How well do first-principles methods describe Sr2P4O12·6H2O (P-1)?

Volume
- lab: 10.60 Å³/atom (diffraction)
- calculated, r2SCAN+rVV10: 10.22 Å³/atom
- calculated, the RPA on the volume (on r2SCAN's orbitals): 10.51 Å³/atom
- calculated, r²SCAN: 10.46 Å³/atom